Simulation summary

| compound | symmetry | functional | formation energy per atom [eV per atom] | experimental value |
|---|---|---|---|---|
| Ca2AlO3Cl | P4/nmm | PBE0 | -3.02 | - |
| LuCuO3 | Pnma | r2SCAN+U | -2.25 | - |
| CaLa2SnO6 | R-3 | r2SCAN meta-GGA | -3.09 | - |
| Cs12FeIr3F28 | Immm | HSE06 hybrid DFT | -2.46 | - |
| TbPdTl | P-62m | r2SCAN meta-GGA | -0.74 | - |
| Ba2NbS4 | I4/mmm | r2SCAN meta-GGA | -1.93 | - |
| Sm2TlTe | Cmcm | r2SCAN+rVV10 | -1.14 | - |
| Ga3GeAs4 | I-42m | r2SCAN+rVV10 | -0.23 | - |
| Ag3AuTe2 | I4132 | r2SCAN meta-GGA | -0.10 | - |
| ZrRuSb | F-43m | r2SCAN meta-GGA | -0.66 | - |
| Ag16Al15BTe8Se24 | P1 | HSEsol | -0.63 | - |
| ScInTe3 | R3m | r2SCAN+rVV10 | -0.91 | - |
| MgCoGe2 | Cmcm | r2SCAN meta-GGA | -0.12 | - |
| α-lithium metaaluminate | R-3m | r2SCAN+rVV10 | -3.01 | LiAlO2 (phase not stated): formation enthalpy -284.5 kcal/mol |
| TaNi2Al5 | I4/mmm | r2SCAN meta-GGA | -0.50 | - |
| TbSbTe3 | R3m | r2SCAN+rVV10 | -0.88 | - |
| MgAg3Sn | Cmcm | r2SCAN meta-GGA | -0.06 | - |
| SrNi4As2 | R-3m | GGA-PBEsol | -0.50 | - |
| MgBeTe2 | I-42d | HSEsol | -0.72 | - |
| wurtzite lithium chloride | - | HSE06 hybrid DFT | -1.97 | LiCl (Fm-3m): formation enthalpy -408.5 kJ/mol (compiled standard enthalpy) |
| Tb2Ni2Zn | Immm | r2SCAN meta-GGA | -0.46 | - |
| Ag2CdSiTe3Se | P1 | r2SCAN meta-GGA | -0.28 | - |
| Y12Ni6Te | Im-3 | r2SCAN meta-GGA | -0.40 | - |
| Na2GeOS2 | Cmc21 | r2SCAN meta-GGA | -1.33 | - |
| InHf3N2 | P63/mmc | r2SCAN+rVV10 | -1.44 | - |
| Y2Os | I4/mcm | r2SCAN meta-GGA | -0.20 | - |
| Bi2TeSe6 | C2/m | r2SCAN+D4 | -0.12 | - |
| RbKTe2 | P-62m | r2SCAN+rVV10 | -1.00 | - |
| Sc3Se | Pnma | r2SCAN meta-GGA | -0.89 | - |
| alpha-CoV2O6 | C2/m | r2SCAN meta-GGA | -2.24 | - |
| Bi4GeTe7 | P-3m1 | r2SCAN+rVV10 | -0.23 | formation enthalpy -231.7 kJ/mol (powder, 298 K, EMF of concentration cells) |
| Co7ZnSi16 | Fm-3m | r2SCAN meta-GGA | -0.31 | - |